As measured, LaCoO3 (R-3c) has a = 5.443, c = 13.095 Å (293 K, powder X-ray diffraction) and a density of 7280 kg/m³ (298 K, theoretical density from lattice constants). At the DFT-PBE level, rhombohedral LaCoO₃ shows a cell length a of 5.489 Å, a cell length c of 13.12 Å, a mass density of 7.153 g/cm3 and an average nearest-neighbor distance ⟨d_NN⟩ of 2.046 Å.